DFT results

formula, space group, system, method, remark, result, measured
Co, Fm-3m, no spin, RPBE, -, electronic density of states near the Fermi level (within about 0.4 eV) 2.100 states/eV per atom, -
WMoS4, -, sheet, GGA-PBEsol, -, E_vac − E_CBM 4.04 eV, -
ordered Ba0.5Sr0.5ZrO3, "Amm2, orthorhombic", -2.4% uniaxial strain along [001], SevenNet-0 (machine-learned potential), -, total energy per atom referenced to zero strain 5.169 meV atom⁻¹; uniaxial stress (tension positive) -4.464 GPa, -
copper zinc oxide (CuZnO2), "P3m1, trigonal", -, MACE-MPA-0 (machine-learned potential), -, isotropic shear modulus μ (Hill approximation) 24.48 GPa; VRH-averaged elastic modulus E 69.00 GPa; elastic modulus C11 169.0 GPa; elastic modulus C12 123.3 GPa; elastic modulus C13 96.46 GPa; elastic modulus C33 171.1 GPa, -
Na2VF6, P-31m, -, GGA-PBE, -, net spin moment 0.11 μB per atom, -
ZrTi6PtSi8, Pm, +2.25% uniaxial strain along [001], optB88-vdW, -, electronic density of states near the Fermi level (within about 0.4 eV) 0.523 states/eV per atom, -
RbFeMo2O8, P-3m1, +1.5% uniaxial strain along [1-100], LDA, -, maximum atom-resolved spin moment 0.886 μ_B; total energy per atom referenced to zero strain 0.987 meV atom⁻¹; uniaxial stress (tension positive) 1.479 GPa, "unstrained RbFeMo2O8 (P-3): ordered moment 3.9 μB (for Fe, 2 K, neutron diffraction)"
carbon dioxide, "Cc, monoclinic", -, GGA-PBE, -, ρ_calc 3.005 g/cc; average nearest-neighbor distance 1.394 Å; a 4.088 Å; b-axis lattice constant 7.021 Å; unit-cell edge length c 6.781 Å; lattice angle β of the conventional cell 91.45 °, "CO2 (solid, Pa-3): density 1.565 g/cm³ (193 K)"
MgCd2SeTe2, "Cm, monoclinic", "+3% uniaxial strain along [010], other dimensions held", GGA-PBEsol, doubtful, mean high-frequency relative permittivity 7.415; mean long-wavelength refractive index 2.723, -
Mg3PAs, "Pmm2, orthorhombic", +3% biaxial strain in the (001) plane, HSE06@PBE, -, calculated band gap Eg 1.74 eV, -
hafnium diselenide, "P4_2/nmc, tetragonal", -, PW91, -, V/N 23.9 A^3/atom, -
PtCo3GeSi3, "R3, rhombohedral", -, GGA-PBE, -, V/N 12.2 A^3/atom, -
TiSi, Cmmm, +3% biaxial strain in the (001) plane, GGA-PBE, -, frequency of the lowest Γ-point optical mode (negative values denote imaginary frequencies) 118.2 cm⁻¹, -
TiCu, P-6m2, -, r²SCAN, -, V/N 14.2 A^3/atom, TiCu (P4/mmm): volume 14.08 Å³/atom (diffraction)
AgIn intermetallic, "P4/mmm, tetragonal", +1% biaxial strain in the (110) plane, r²SCAN, -, V/N 20.6 A^3/atom, -
InGaO3, Pnma, on the lattice of ScGaO3, GGA-PBE, -, average nearest-neighbor distance 2.004 Å; average of the 6 shortest interatomic distances from the In site 2.227 Å, -
SnSi6Ge7, "R3, rhombohedral", -1.6% biaxial strain in the (0001) plane, PET-OMat-S (machine-learned potential), -, V/N 22.3 A^3/atom, -
Pt2GeSi, P21/m, -, GGA-PBE, -, ΔEf -0.56 eV/atom, -
indium gallium aluminum nitride (InGaAlN3), "P3m1, trigonal", -, SevenNet-l3i5 (machine-learned potential), -, isotropic shear modulus μ (Hill approximation) 75.43 GPa; VRH-averaged elastic modulus E 194.4 GPa; elastic modulus C11 262.0 GPa; elastic modulus C12 111.4 GPa; elastic modulus C13 83.79 GPa; elastic modulus C33 297.9 GPa, -
ordered Sn1.5Si1.5Ge2C, "Pmm2, orthorhombic", -1% biaxial strain in the (100) plane, GGA-PBEsol, -, V/N 19.7 A^3/atom, -
V3Mn3Ga2N2, P-4m2, -, MACE-MPA-0 (machine-learned potential), without LO-TO splitting, maximum zone-center phonon frequency (no LO-TO splitting) 548 cm⁻¹, -
BiSbSTe2, -, "nanosheet, +1.5% biaxial strain in its plane", GGA-PBEsol, doubtful, ionization potential (IP) 5.30 eV, -
GeSb2SeTe3, -, "sheet, +1% uniaxial strain along a shortest lattice vector", CHGNet 0.3.0 (machine-learned potential), -, "total energy per atom referenced to zero strain 0.081 meV atom⁻¹; in-plane uniaxial stress (+ tensile, − compressive) 0.135 N/m", -
Y3Si6N11, "P4bm, tetragonal", +1.5% biaxial strain in the (001) plane, r²SCAN, -, V/N 12.2 A^3/atom, -
niobium molybdenum ruthenium silicide (Nb2MoRu3Si3), "Amm2, orthorhombic", -, GGA-PBEsol, -, V/N 14.3 A^3/atom, -
rocksalt yttrium antimonide, -, -, revTPSS, -, calculated band gap Eg 0.00 eV, -
cubic BaSnO3, Pm-3m, -1% uniaxial strain along [001], PBE+SOC, -, V/N 14.6 A^3/atom, unstrained BaSnO3 (Pm-3m): volume 13.87 Å³/atom (diffraction)
In3P2As, P63mc, -, MACE-MPA-0+D3(BJ) (machine-learned potential), -, polycrystalline shear wave velocity 2.247 km s⁻¹; Debye temperature ΘD from the average sound velocity 250.7 K, -
indium scandium oxide (InScO3), "R32, rhombohedral", -, GGA-PBE, -, ΔEf -2.48 eV/atom, -
Mg2ZnCl6, C2/m, -1% biaxial strain in the (100) plane, SevenNet-0+D3(BJ) (machine-learned potential), -, total energy per atom referenced to zero strain 0.691 meV atom⁻¹; ⟨σ∥⟩ (tension positive) -0.517 GPa, -
HfZrTi2O8, Pmm2, +3.6% uniaxial strain along [001], AM05, -, calculated band gap Eg 2.16 eV, -
In2GaAs2Sb, P-3m1, "-2.4% biaxial strain in the (0001) plane, other dimensions held", optB88-vdW, -, electronic density of states near the Fermi level (within about 0.2 eV) 0.468 states/eV per atom, -